Calculated properties

compound	symmetry	system	theory	remark	result	observed
Bi3SbTe6	-	2D sheet	PBE	-	lattice constant a 4.397 Å; b-axis lattice constant 7.623 Å; vertical distance between the top and bottom atoms 7.554 Å	-
Al4HfZrC5	R3m	V(Al)^× (site 2 of 4), relative to the pure elements, supercell of 33 atoms	SevenNet-0 (machine-learned potential)	-	E_f 4.61 eV	-
GeBi2I2	R-3m	-	LDA	-	VRH shear modulus G 16.20 GPa; aggregate Young's modulus Y (VRH) 41.11 GPa; elastic stiffness coefficient c11 68.21 GPa; elastic stiffness coefficient c12 20.48 GPa; elastic stiffness coefficient c13 15.90 GPa; elastic stiffness coefficient c33 38.09 GPa	-
(110)-oriented CdTe surface	-	9.2 Å thick	HSE06@PBE	-	ionization potential (IP) 5.67 eV	ionisation energy 5.78 eV ((110) face)
CdMgZn2O4	Amm2	-	MACE-MPA-0+D3(BJ) (machine-learned potential)	-	transverse elastic wave velocity in the polycrystal 2.172 km s⁻¹; Debye temperature (elastic) 305.6 K	-
(110)-oriented HfZr2N3 surface	I4/mmm	9.2 Å thick	LDA	-	N(E) within ~0.2 eV of EF 0.374 states/eV per atom	-
TiTaSi4	Amm2	V(Si)^× (site 2 of 4), 30-atom supercell	PBEsol	-	N(E) within ~0.4 eV of EF 0.317 states/eV per atom	-
CuAlCr4S8	I-4m2	Ni(Cr), 1/8 substitution	PBE	doubtful	ΔE_sub 1.45 eV	-